Simulation summary

A neutral Te vacancy (VTe) (site 3 of 5) in Ti3Te5 (space group P-1) (32-site supercell, μ_Te at the Te-rich limit) was studied in HSE06 hybrid DFT (remark: doubtful: it includes the strain energy of another functional's geometry), where its defect formation energy equals 2.9 eV. the IrBa2O3 (010) surface (space group Immm) (8.0 Å thick film) was studied in r2SCAN meta-GGA, where its DOS within ~0.2 eV of E_F equals 0.416 states/eV per atom. Within mBJ, SnSiBi2Te6 (space group P31m) (remark: doubtful) is found to have an effective mass of electrons of 0.14 m₀. Within DFT-LDA, the AlGaBAs3 (100) surface (space group Imm2) (9.4 Å thick film) (remark: doubtful: it includes the strain energy of another functional's geometry) is found to have a surface energy per unit area of 0.9 J/m2. Within sX-LDA, Sr substituting for In in antiperovskite Sc3InN (space group Pm-3m) (1 in 8) is found to have a DOS within ~0.4 eV of E_F of 0.615 states/eV per atom. ScYO3 (space group Pmn21) was studied in r2SCAN meta-GGA, where its mean atomic volume equals 12 A^3/atom. Within r2SCAN meta-GGA, the Bi2Sn3PdSr3 (10-10) surface (space group P-62m) (7.1 Å thick film) is found to have a calculated E_gap of 0.0 eV. AlAgPdHf (space group F-43m) was studied in HSE06 hybrid DFT, where its calculated E_gap equals 0.0 eV. the Sn2Pb2S3Se (10-10) surface (space group R-3m) (4.8 Å thick film) was studied in DFT-LDA (remark: doubtful: it includes the strain energy of another functional's geometry), where its surface energy per unit area equals 0.4 J/m2. Within HSEsol+SOC, the Bi2HgSn2 (100) surface (space group P4/mbm) (12.9 Å thick film) is found to have a DOS within ~0.2 eV of E_F of 0.319 states/eV per atom. Within r²SCAN+SOC, a neutral Cu vacancy (VCu) in CuAgHf2 (space group P4mm) (32 atoms/cell) is found to have a DOS within ~0.4 eV of E_F of 0.510 states/eV per atom. Within SevenNet-l3i5 (machine-learned potential), CuYAs2 (space group I4/mmm) is found to have a mean atomic volume of 19 A^3/atom. Experiment gives CuYAs2 (P4/nmm) a volume of 18.67 Å³/atom (293 K, diffraction). The (001) surface of Zr3CoGe2 (space group Pnma) (5.2 Å film) was studied in r2SCAN meta-GGA, where its mean nearest-neighbour (NN) spacing equals 2.516 angstrom, its vertical distance between the film's topmost and bottommost nuclei equals 3.687 angstrom and its smallest interatomic separation equals 2.349 angstrom. Within DFT (PBEsol), Ac2KCsCl8 (space group Imma) is found to have a formation energy of -2.3 eV per atom. Within r2SCAN meta-GGA, Y5La3O12 (space group Pm) is found to have an effective mass of electrons of 0.72 m₀. Within DFT (PBEsol), a neutral Al vacancy (VAl) (next to 2 Al) in Al3CuY3 (space group P-1) (28-atom cell, μ_i = μ_i(pure element)) is found to have a defect formation energy of 1.9 eV. the inverse Heusler GaNiFe2 (110) surface (6.0 Å thick film) was studied in r2SCAN meta-GGA, where its surface energy per unit area equals 2.0 J/m2. the MgGeN2 (001) surface (space group P21/c) (8.3 Å thick film) was studied in HSE12, where its electron affinity (EA) equals 3.2 eV. Within DFT (PBEsol), Pt6Co6WMoTi2 (space group I-42m) is found to have a magnetization M of 0.4 μB/atom. Li2HPS4 (space group P1) was studied in DFT (PBEsol), where its mean electronic dielectric constant ε_∞ equals 4.659 and its orientationally averaged refractive index in the long-wavelength limit equals 2.159. The (001) surface of NaMoF6 (space group Fm-3m) (8.4 Å film) was studied in r2SCAN meta-GGA, where its magnetization M equals 0.1 μB/atom. TiCoPtGa (space group I-4m2) was studied in r2SCAN meta-GGA, where its mean atomic volume equals 14 A^3/atom. Within DFT (PBEsol), V substituting for Cd in Cd2HgTe3 (space group C2) (25% V) is found to have a mean dopant-site bond length (CN = 4) of 2.785 angstrom and a volumetric strain based on volume per atom of -6.829 %. Within HSE06 hybrid DFT, the (11-20) surface of HgInPSe (space group R3m) (6.3 Å film) is found to have a calculated E_gap of 1.7 eV.